Nb₂In₃O₄ (R3̄m, #166) by r2SCAN+rVV10 => volumetric mass density 7.36 g/cm^3, E_coh per atom 5.49 eV/atom, density of states at the Fermi level 0.221 per eV per atom
trirutile magnesium antimonate by r2SCAN => volume per atom 11.2 Å3/atom; vs experimental value: volume = 10.97 Å³/atom (diffraction)
Li5RhPd4In6 (F-43m) by r2SCAN+rVV10 => volume per atom 16.5 Å3/atom
Co₂La₂CaSi₃O₁₂ (I4₁/acd, #142) by r2SCAN+U => volume per atom 11.9 Å3/atom